Calculated properties

With DFT (r2SCAN), we obtain for K2Na3(CN2)2(N3) [C2/m] an electronic contribution to the dielectric constant of 2.71, a minimum optical vibrational frequency of 51 cm⁻¹, a highest Γ-point phonon frequency including LO–TO splitting of 2200 cm⁻¹ and a vibrational frequency of sodium moving in phase with its own copies of 147 cm⁻¹. Calculations on Pb2B2O5 [P-1] with DFT (r2SCAN) yield an electronic contribution to the dielectric constant of 4.04, a lowest zone-centre optical mode frequency of 33 cm⁻¹ and a highest Γ-point phonon frequency including LO–TO splitting of 1421 cm⁻¹. Calculations on PtP2I2 [P21/c] with DFT (r2SCAN) yield an electronic contribution to the dielectric constant of 7.61. With hybrid DFT (HSE06), we obtain for dolomite-type BaTi(BO3)2 an electronic contribution to the dielectric constant of 3.51, a lowest zone-centre optical mode frequency of 91 cm⁻¹ and a highest Γ-point phonon frequency including LO–TO splitting of 1425 cm⁻¹. Calculations on Rb2LiAlF6 [I4/mmm] with DFT (r2SCAN) yield an electronic contribution to the dielectric constant of 2.11, a lowest zone-centre optical mode frequency of -53 cm⁻¹ and a highest Γ-point phonon frequency including LO–TO splitting of 642 cm⁻¹. Calculations on Ca2ZnP2 [Pmmn] with DFT (r2SCAN) yield an electronic contribution to the dielectric constant of 8.78, a lowest zone-centre optical mode frequency of 66 cm⁻¹ and a highest Γ-point phonon frequency including LO–TO splitting of 375 cm⁻¹. Calculations on Rb3TaO4 [P-1] with DFT (r2SCAN) yield an electronic contribution to the dielectric constant of 2.62. With DFT (r2SCAN), we obtain for NaNO [P-1] an electronic contribution to the dielectric constant of 2.58, a lowest zone-centre optical mode frequency of 79 cm⁻¹ and a highest Γ-point phonon frequency including LO–TO splitting of 1418 cm⁻¹. Calculations on Rb2Te2 [P-62m] with DFT (r2SCAN) yield an electronic contribution to the dielectric constant of 4.00. With DFT (r2SCAN), we obtain for double perovskite Cs2NaScCl6 [Fm-3m] an electronic contribution to the dielectric constant of 2.85. Calculations on Lu3Sc2Ga3O12 [Ia-3d] with DFT (r2SCAN) yield an electronic contribution to the dielectric constant of 3.95, a lowest zone-centre optical mode frequency of 75 cm⁻¹, a highest Γ-point phonon frequency including LO–TO splitting of 749 cm⁻¹ and an average frequency of the IR-active modes of 172 cm⁻¹. With DFT (r2SCAN), we obtain for rhombohedral CsPbF3 an electronic contribution to the dielectric constant of 2.83. Calculations on NdTaO4 [P21/c] with DFT (r2SCAN) yield an electronic contribution to the dielectric constant of 4.66, a lowest zone-centre optical mode frequency of 48 cm⁻¹, a highest Γ-point phonon frequency including LO–TO splitting of 862 cm⁻¹ and an average frequency of the IR-active modes of 127 cm⁻¹. In experiments on NdTaO4 (M-type fergusonite, I2/a, C2/c), the electronic permittivity is 4.57 (ceramic, 300 K, infrared reflectivity fit). Calculations on Mg7H12F2 [Cm] with hybrid DFT (HSE06) yield an electronic contribution to the dielectric constant of 2.36, a lowest zone-centre optical mode frequency of 47 cm⁻¹ and a highest Γ-point phonon frequency including LO–TO splitting of 1456 cm⁻¹. With DFT (r2SCAN), we obtain for Na3O(NO2) [Cmm2] an electronic contribution to the dielectric constant of 3.28, a lowest zone-centre optical mode frequency of 51 cm⁻¹, a highest Γ-point phonon frequency including LO–TO splitting of 1306 cm⁻¹ and an average frequency of the IR-active modes of 76 cm⁻¹. Calculations on TlPbSCl [P-1] with DFT (r2SCAN) yield an electronic contribution to the dielectric constant of 7.28. With DFT (r2SCAN), we obtain for TeO2 [P2_1] an electronic contribution to the dielectric constant of 4.58. Experimentally, TeO2 (alpha, tetragonal paratellurite, P41212) has an electronic permittivity of 5.38 (single crystal, along c, 300 K, FT-IR reflectance). With DFT (r2SCAN), we obtain for alpha-quartz GeO2 an electronic contribution to the dielectric constant of 2.95, a minimum optical vibrational frequency of 122 cm⁻¹, a highest Γ-point phonon frequency including LO–TO splitting of 965 cm⁻¹ and a spectral width with ε′ < 0 between 770 and 1250 cm⁻¹ of 88 cm⁻¹. Measurements on GeO2 (P42/mnm) find an electronic permittivity of 4.4 (along c). With DFT (r2SCAN), we obtain for rhombohedral LaAlO3 an electronic contribution to the dielectric constant of 4.40, a lowest zone-centre optical mode frequency of 33 cm⁻¹ and a highest Γ-point phonon frequency including LO–TO splitting of 767 cm⁻¹. Experiment gives LaAlO3 (R-3c) an electronic permittivity of 4.51 (perovskite, single crystal, FTIR reflectivity with factorized TO-LO fit). With DFT (r2SCAN), we obtain for UTiNb2O10 [Fddd] an electronic contribution to the dielectric constant of 4.99, a lowest zone-centre optical mode frequency of 50 cm⁻¹, a highest Γ-point phonon frequency including LO–TO splitting of 1014 cm⁻¹ and an average frequency of the IR-active modes of 164 cm⁻¹. With DFT (r2SCAN), we obtain for ordered Hg0.25Zn0.75S [I-42m] an electronic contribution to the dielectric constant of 6.12, a lowest zone-centre optical mode frequency of 55 cm⁻¹ and a highest Γ-point phonon frequency including LO–TO splitting of 343 cm⁻¹. With DFT (r2SCAN), we obtain for ZrTi2S6 [C2/m] an electronic contribution to the dielectric constant of 12.28. With DFT (r2SCAN), we obtain for Tl2CdSnSe4 [I-42m] an electronic contribution to the dielectric constant of 8.49. With DFT (r2SCAN), we obtain for Li2MgCl4 [Pc] an electronic contribution to the dielectric constant of 2.35, a lowest zone-centre optical mode frequency of 59 cm⁻¹ and a highest Γ-point phonon frequency including LO–TO splitting of 426 cm⁻¹.